apatite Ca5(PO4)3F; r²SCAN; unit-cell parameter a 9.365 Å; c 6.869 Å [measured: a = 9.37, c = 6.88 Å (apatite)]
erlichmanite (OsS2); vdW-DF-cx; average volume per atom 14.8 Å^3/atom [measured: volume 14.79 Å³/atom (diffraction)]
monoclinic Bi2O3; r²SCAN+D3; average volume per atom 16.3 Å^3/atom [measured: volume 16.47 Å³/atom (diffraction)]
EuZn2P2 in P-3m1; PBE+D3; total magnetic moment per atom 1.40 μB/atom [measured: saturation moment per atom 1.4 μB (trigonal anti-La2O3 (CaAl2Si2) type, single crystal, in a saturating field, magnetisation versus field)]
Cu3Au-type HfRh3; rVV10; P-wave velocity 5.30 km s⁻¹; v_T 2.94 km s⁻¹; T_Debye 386 K [measured: Debye temperature 400 K (calorimetric, annealed 3 h at 1700 C)]
half-Heusler HfCoSb in F-43m; revPBE+D3; polycrystalline shear modulus G 93.4 GPa; aggregate Young's modulus 234 GPa; polycrystalline Poisson's ratio ν 0.251; elastic constant C11 306 GPa; elastic constant C12 81.4 GPa; elastic constant C13 81.4 GPa [measured: Young's modulus 192 GPa (half-Heusler, polycrystal, spark plasma sintered, PEM)]
BiTeI in P3m1; BEEF-vdW (remark: without LO-TO splitting); maximum zone-center phonon frequency (no LO-TO splitting) 142 cm-1 [measured: highest zone-centre phonon 150 cm⁻¹ (trigonal layered ambient-pressure phase, single crystal, polarised Raman spectroscopy)]
RbY(TeO3)2 in Pnma; vdW-DF2; average volume per atom 19.5 Å^3/atom [measured: volume 17.90 Å³/atom (298 K, diffraction)]
Hg7InS6Cl5 in P-1, on the r2SCAN+rVV10 structure; HSE; theoretical minimum vertical gap between the valence and conduction bands 2.53 eV
β-Na2S2 in P63/mmc; revPBE+D3; theoretical E_g 1.38 eV
wolframite-type MgMoO4 in P2/c; BLYP; unit-cell parameter a 4.763 Å; lattice parameter b 5.839 Å; c 4.974 Å; unit-cell angle β 90.12 degrees
BiMg2VO6 in Pnma; HSE06, corrected for spin-orbit coupling; theoretical E_g 4.37 eV
C15 ZrCr2 in Fd-3m; vdW-DF2; elastic constant C33 220 GPa; elastic constant C44 48.9 GPa; elastic constant C66 48.9 GPa
beta-K2SO4-type Tl2SeO4; r²SCAN, Reuss's bound, as under hydrostatic pressure; B_0 24 GPa
Zn2In2S5 in R3m; revPBE+D3; enthalpy of formation -0.63 eV/atom
CoSb3 skutterudite; HSE06+D3; enthalpy of formation -0.18 eV/atom [measured: formation enthalpy -66 kJ/mol (298 K, thermochemical tables)]
corundum-type V2O3 in R-3c; GGA-PBEsol; B_0 255 GPa [measured: bulk modulus 167.82 GPa (α-Al2O3 type (trigonal), single crystal, 298 K, isothermal, Hill average, ultrasonic pulse)]
L12-ordered Mn3Ir; BEEF-vdW; total magnetic moment per atom 0.44 μB/atom
calcite-type FeBO3 in R-3c; BEEF-vdW (remark: in its own antiferromagnetic order); total magnetic moment per atom 0.00 μB/atom
Td-WTe2; r²SCAN-L; unit-cell parameter a 3.529 Å; lattice parameter b 6.314 Å; c 15.083 Å [measured: a = 3.496, b = 6.282, c = 14.073 Å (orthorhombic Td, earlier experimental lattice parameter, on the paper's own axes)]
phenacite (Be2SiO4); LAK; theoretical minimum vertical gap between the valence and conduction bands 6.75 eV [measured: band gap 8.5 eV (single crystal, 300 K, estimate from VUV reflection and luminescence excitation spectra)]
Cs2MgSn3Se8 in P212121; BLYP (remark: it relaxed far from the starting structure); theoretical E_g 1.29 eV [measured: band gap 1.92 eV (orthorhombic)]
GaN; r²SCAN-L (remark: without LO-TO splitting); maximum zone-center phonon frequency (no LO-TO splitting) 672 cm-1 [measured: highest zone-centre phonon 692 cm⁻¹ (300 K, inelastic x-ray scattering)]
BiMn2O5 in Pbam; revPBE; average volume per atom 12.1 Å^3/atom [measured: volume 11.59 Å³/atom (diffraction)]
Bi3FeMo2O12 in C2/c; HSE06, corrected for spin-orbit coupling; theoretical E_g 3.55 eV
O'3-NaNiO2; DFT-LDA; average volume per atom 9.3 Å^3/atom [measured: volume 9.98 Å³/atom (diffraction)]
KV2O4(IO3)3 in Ima2, on the r2SCAN structure; CAM-B3LYP; theoretical E_g 5.76 eV
BaSrTi2O6 in Fm-3m; BLYP; average volume per atom 13.0 Å^3/atom
La3Si2 in P4/mbm; PBE0; total magnetic moment per atom 0.00 μB/atom
defect chalcopyrite ZnGa2Se4; BLYP; enthalpy of formation -0.67 eV/atom
Cs2HfF6 in P-3m1; r²SCAN; cohesive energy per atom 5.16 eV/atom
delta-TaN in Fm-3m; r²SCAN0; unit-cell parameter a 4.372 Å [measured: a = 4.358 Å (powder)]